{"compound": "VFeF6", "space_group": "R-3", "system": "biaxially strained by +2% in the (0001) plane, cell otherwise fixed", "method": "r2SCAN", "lowest optical phonon frequency at Γ (imaginary shown as negative) [cm^-1]": 98.35}
{"compound": "rubidium hexachlorozirconate", "space_group": "R-3", "system": "under biaxial strain of +2.4% in the (11-20) plane", "method": "r2SCAN+D3(BJ)", "volume per atom [Å³/atom]": 30, "experiment": "unstrained Rb2ZrCl6 (Fm-3m): volume = 29.29 Å³/atom (diffraction)"}
{"compound": "NaMoCl6", "space_group": "R-3", "system": "+3% [0001] uniaxial strain", "method": "LDA", "magnetic moment per atom [Bohr magnetons per atom]": 0.1}
{"compound": "CuInAl2Ga2O8", "space_group": "Imm2", "method": "MACE-MPA-0 (machine-learned potential)", "volume per atom [Å³/atom]": 11}
{"compound": "AuZn", "space_group": "P213", "method": "LDA", "volume per atom [Å³/atom]": 15, "experiment": "AuZn (Pm-3m): volume = 15.58 Å³/atom (diffraction)"}
{"compound": "TaTiMn4", "space_group": "F-43m", "method": "mBEEF", "remark": "doubtful", "ΔH_f [eV atom⁻¹]": 0.0}
{"compound": "WIrTiAl", "space_group": "F-43m", "method": "PBEsol", "bulk elastic modulus [GPa]": 225}
{"compound": "stannite-type Cu2HgSiTe4", "system": "+0.8% [100] uniaxial strain", "method": "r2SCAN", "remark": "without LO-TO splitting", "highest phonon wavenumber at q = 0 (without LO–TO splitting) [cm^-1]": 349}
{"compound": "SnTeSe4", "space_group": "C2/m", "method": "rVV10", "VRH shear modulus G [GPa]": 15.18, "polycrystalline Young's modulus (Hill) [GPa]": 39.52, "ν (Hill average)": 0.302}
{"compound": "TaNbCu3Ru3", "space_group": "P4mm", "method": "r2SCAN", "density [g/cm³]": 11.40, "⟨d_NN⟩ [Å]": 2.605, "a [Å]": 3.883, "cell length c [Å]": 7.414, "average distance from the Ru site to its 12 nearest neighbors [Å]": 2.720}
{"compound": "Ga3AlN4", "space_group": "R3m", "system": "-0.8% [11-20] uniaxial strain", "method": "PET-OMat-S (machine-learned potential)", "elastic strain energy [meV per atom]": 0.643, "stress along the uniaxial loading direction (positive for tension) [GPa]": -2.299}
{"compound": "Y6Ge2TeSe3", "space_group": "C2", "method": "LDA", "mean density of states in a window of roughly ±0.4 eV centred on E_F [states/eV per atom]": 0.321}
{"compound": "TiRh2Ge2", "space_group": "Fmmm", "method": "r2SCAN", "mean density of states in a window of roughly ±0.4 eV centred on E_F [states/eV per atom]": 0.620, "largest normal-mode wavenumber at the simulation cell's Brillouin-zone center [cm^-1]": 342.4}
{"compound": "MgZn4S4Se", "space_group": "R3m", "method": "LDA", "average electron effective mass [m_0]": 0.16}
{"compound": "Ga2SnS", "space_group": "I-42d", "method": "evGW@r2SCAN", "calculated E_gap [eV]": 1.0}
{"compound": "Sc3Hf2ZrIr6", "space_group": "C2/m", "method": "r2SCAN", "average distance d_avg from Hf to the 14 nearest atoms [Å]": 3.000, "average distance d_avg from Zr to the 14 nearest atoms [Å]": 3.007}
{"compound": "K2TaNbO6", "space_group": "Imm2", "method": "N12", "one-third of the trace of the high-frequency dielectric tensor": 5.322, "long-wavelength refractive index n_∞ averaged over polarisation directions": 2.307, "experiment": "KTa0.5Nb0.5O3 (alloy): refractive index = 2.275 (film, at 488 nm)"}
{"compound": "KHSe", "space_group": "R3m", "method": "mTASK", "hole eff. mass (directional harmonic avg.) [m_0]": 1.434}
{"compound": "BaZrPt", "space_group": "P4/nmm", "method": "HISS+SOC", "calculated E_gap [eV]": 0.0}
{"compound": "La4Pd2Zn2BC", "space_group": "I4/mmm", "system": "+2.4% uniaxial strain along [100], other dimensions held", "method": "PBEsol", "calculated E_gap [eV]": 0.0}
{"compound": "AlB2-type NbB2", "space_group": "P6/mmm", "method": "PET-OMAD-S (machine-learned potential)", "ΔH_f [eV atom⁻¹]": -0.8, "experiment": "formation enthalpy = -247 kJ/mol, or -0.854 eV/atom (298 K, oxygen bomb calorimetry)"}
{"compound": "Mg3ZnO4", "space_group": "P-6m2", "system": "under biaxial strain of +1.5% in the (0001) plane", "method": "LAK", "calculated E_gap [eV]": 3.1}
{"compound": "NbSiC2", "space_group": "R3m", "method": "PBEsol", "lowest optical phonon frequency at Γ (imaginary shown as negative) [cm^-1]": 137.2}
{"compound": "Cs3Rb3H3BrCl2", "space_group": "Cm", "method": "r2SCAN+D3(BJ)-ATM", "volume per atom [Å³/atom]": 35}